Computed values

| Crystal | Space group | Case | Method | Result | experiment |
|---|---|---|---|---|---|
| ScYN2 | P4/mmm | - | PBE | stiffness matrix element C44 138.6 GPa | - |
| antimony telluride | - | nanosheet, biaxial strain ε∥ = +1% | PBE | E_vac − E_CBM 4.49 eV | - |
| Bi2Se2Te | - | nanosheet, biaxial strain ε∥ = +0.8% | RPBE+D3 | total energy per atom referenced to zero strain 0.774 meV/atom; mean normal membrane stress (tension positive) 0.608 N/m | - |
| MoTaSi2 | R-3m | - | r²SCAN | heat of formation 0.14 eV atom⁻¹ | - |
| ordered HgS0.5Se0.25Te0.25 | Pmmm | - | r²SCAN | calculated energy gap 0.00 eV | - |
| NaCaP | P-62m | - | r²SCAN | heat of formation -0.97 eV atom⁻¹ | - |
| rock-salt zinc telluride | - | - | PBEsol | D(E) averaged from about 0.2 eV below to about 0.2 eV above EF 0.484 states/eV per atom; average electron speed at the Fermi level 6.754 10⁵ m/s; modulus of rigidity (Hill average) 25.20 GPa; isotropic Young's modulus in the Voigt–Reuss–Hill (VRH) scheme 67.02 GPa; total energy per atom referenced to the zinc-blende (B3) structure 239.4 meV/atom; Poisson's ratio from the Hill-averaged bulk and shear moduli 0.330 | ZnTe (F-43m): shear modulus = 23.5 GPa, Young's modulus = 61.1 GPa, Poisson's ratio = 0.3 |
| sulvanite Cu3NbS4 | P-43m | - | PBEsol | heat of formation -0.63 eV atom⁻¹ | - |
| Ge3C | R3m | - | GFN1-xTB (tight binding) | lowest ω_opt(Γ) (< 0 if imaginary) 62.86 1/cm | - |
| orthorhombic perovskite barium titanate | - | - | MS2 | volume 12.8 Å³/atom | volume = 12.87 Å³/atom (diffraction) |
| orthorhombic barium chloride | - | (100) in-plane biaxial strain of +1.5% | PBEsol | distance from Ba to its farthest first-shell neighbor 3.595 Å; perpendicular strain ε⊥ along the (100) normal -1.435 % | - |
| ordered Si0.5Ge0.5 | P3m1 | - | SevenNet-0 (machine-learned potential) | bulk elastic modulus 71 GPa | - |
| ordered Sn0.5Si0.5O2 | F-43m | - | MACE-MPA-0 (machine-learned potential) | modulus of rigidity (Hill average) 25.42 GPa; isotropic Young's modulus in the Voigt–Reuss–Hill (VRH) scheme 70.35 GPa; stiffness matrix element C11 117.0 GPa; stiffness matrix element C12 92.67 GPa; stiffness matrix element C44 41.38 GPa; Poisson's ratio from the Hill-averaged bulk and shear moduli 0.384 | - |
| 8H-silicon carbide | - | (10-10) in-plane biaxial strain of -1.5% | GFN1-xTB (tight binding) | volume 11.0 Å³/atom | unstrained SiC (8-layer polytype, P63mc): volume = 10.34 Å³/atom (diffraction) |
| ordered NbAs0.25P0.75 | C2 | (001) in-plane biaxial strain of +1.6% | r²SCAN | lattice parameter along the a axis 4.839 Å; b lattice parameter 11.70 Å; c lattice constant 4.731 Å; density 6.688 g cm⁻³; average distance from each atom to its closest neighbor 2.550 Å; shortest Nb–X distance (X in the first shell) 2.536 Å | - |
| Hf2TiSnO8 | Immm | -0.75% uniaxial strain along [010] | PBEsol | hole eff. mass (directional harmonic avg.) 1.795 m₀; total energy per atom referenced to zero strain 0.834 meV/atom; uniaxial normal stress (compression negative) -2.687 GPa | - |
| ordered Al0.5Ga0.5P0.75As0.25 | Pm | under an applied pressure of 2 GPa | GFN1-xTB (tight binding) | volume 21.4 Å³/atom | - |
| PbSiGe2 | P3m1 | +1% biaxial strain in the (0001) plane | PET-OMAD-S (machine-learned potential) | volume 26.4 Å³/atom | - |
| HfZrCoP | P21/m | - | PBE | D(E) averaged from about 0.2 eV below to about 0.2 eV above EF 0.786 states/eV per atom | - |
| ordered AlSe0.75S0.25 | Cm | - | r2SCAN+D3(BJ) | heat of formation -0.87 eV atom⁻¹ | - |
| BaCaVO4 | I4mm | - | LDA | heat of formation -3.08 eV atom⁻¹ | - |
| CoNiO2 | P2/m | (100) in-plane biaxial strain of +0.8% | PBE | calculated energy gap 0.00 eV | - |
| O'3-NaNiO2 | C2/m | -3.6% biaxial strain in the (001) plane, other dimensions held | r²SCAN | maximum atom-resolved spin moment 0.815 μB; total energy per atom referenced to zero strain 32.31 meV/atom; mean biaxial stress (tension positive) -15.80 GPa | unstrained NaNiO2 (monoclinic Jahn-Teller distorted layered structure, C2/m): ordered moment = 1 μB (powder, for Ni, neutron diffraction) |
| NbWCN | Pmm2 | (010) in-plane biaxial strain of -4.5% | rev-vdW-DF2 | volume 10.1 Å³/atom | - |